compound & space group & system & functional & remark & result & lab value \\
\hline
Au4Li3Zn & P4/mmm & - & GAM & doubtful: it relaxed to a cell whose proportions differ from the given one's by over 8% & volume 16.8 Å³ per atom & - \\
scandium orthophosphate & P2_1/c & with the lattice vectors of ScSbO4 & HSE06 & - & calculated smallest direct gap 4.096 eV & - \\
LiAgTa2O6 & R3 & - & GGA-PBEsol & - & transverse speed of sound in a polycrystal 2.849 km/s; elastic Debye temperature 420.1 K & - \\
ordered CsZnAs0.5P0.5 & C2/m & - & MACE-MPA-0 (machine-learned potential) & - & shear modulus (Hill average) 21.09 GPa; Young's modulus (Hill average) 51.44 GPa; highest zone-centre vibration of the computed cell 275.9 cm⁻¹; energy of mixing from CsZnP and CsZnAs in the P63/mmc structure 1.643 meV/atom; Poisson's ratio (Hill average) 0.220; longitudinal speed of sound in a polycrystal 3.606 km/s & - \\
Al3Ir2NiTi3 & P-62m & - & r2SCAN+rVV10 & - & volume 14.6 Å³ per atom & - \\
Ge3Si2Sn & I-4m2 & +2% strain along the [001] axis, no transverse cell relaxation & r²SCAN & - & energy relative to the unstrained cell 3.420 meV/atom; uniaxial stress, positive in tension 2.474 GPa & - \\
Al2Ga5P3Sb4 & R3m & biaxially strained by -3% in the (0001) plane & r²SCAN & - & energy relative to the unstrained cell 21.77 meV/atom; mean in-plane stress, positive in tension -4.853 GPa & - \\
ordered Sn1.5Ge1.5Pb2 & R3m & - & r²SCAN & - & density of states within about 0.2 eV of the Fermi level 0.153 states/eV per atom & - \\
wurtzite boron monophosphide & P6_3mc & - & G0W0+BSE & - & refractive index at 589 nm with excitons 3.093 & BP (F-43m): refractive index = 2.98 (single crystal, Brewster angle at 778 nm) \\
ordered Mg0.25Cd0.75S0.5Se0.5 & R3m & - & PET-OMat-S (machine-learned potential) & - & elastic constant C44 14.55 GPa; Poisson's ratio (Hill average) 0.347; longitudinal speed of sound in a polycrystal 3.983 km/s; transverse speed of sound in a polycrystal 1.925 km/s; elastic Debye temperature 214.2 K & - \\
Ag2RuBr6 & R-3 & - & rVV10 & - & bulk modulus 26 GPa & - \\
half-Heusler CuMgSb & - & - & rSCAN & - & density of states within about 0.2 eV of the Fermi level 0.110 states/eV per atom & - \\